{"compound": "rock-salt CsBr", "space_group": "Fm-3m", "system": "(001) surface, 14.4 Å film", "method": "HSE06 hybrid DFT", "computed minimum direct band gap [eV]": 5.318, "experimental value": "bulk CsBr (Pm-3m): band gap = 7.3 eV"}
{"compound": "(10-10) 2H-SiGe surface", "system": "6.8 Å film, hydrogen-capped", "method": "r2SCAN meta-GGA", "ionisation energy [eV]": 4.67}
{"compound": "1T-SnSe2", "method": "DFT-LDA", "remark": "doubtful: it includes the strain energy of another functional's geometry", "heat of formation [eV/atom]": -0.33, "experimental value": "formation enthalpy = -124.7 kJ/mol (298 K)"}
{"compound": "indium telluride InTe", "space_group": "I4/mcm, No. 140", "system": "(101)-oriented surface, 10.8 Å film", "method": "DFT (PBEsol)", "E_surf [J m-2]": 0.42}
{"compound": "SnSi5C6", "space_group": "P3m1, No. 156", "system": "N atom occupying a C lattice site (N_C) (site 3 of 6), 16.7% N", "method": "DFT-LDA", "computed ε(lowest unoccupied) − ε(highest occupied) [eV]": 0.000}
{"compound": "LiSi2N3", "space_group": "Cmc21", "system": "(110) surface, 13.7 Å film", "method": "PBE+D3", "remark": "doubtful: it includes the strain energy of another functional's geometry", "E_surf [J m-2]": 2.02}
{"compound": "molybdenum indium selenide Mo3InSe3", "space_group": "P6_3/m, No. 176", "system": "Cr atom occupying a Mo lattice site (Cr_Mo), 1 in 12", "method": "AM05", "remark": "doubtful", "M_tot per cell [Bohr magnetons]": 0.348, "highest spin moment of any atom [Bohr magnetons]": 0.139}
{"compound": "lithium phosphide LiP5", "space_group": "Pna2_1, No. 33", "method": "DFT-LDA", "computed minimum direct band gap [eV]": 1.180}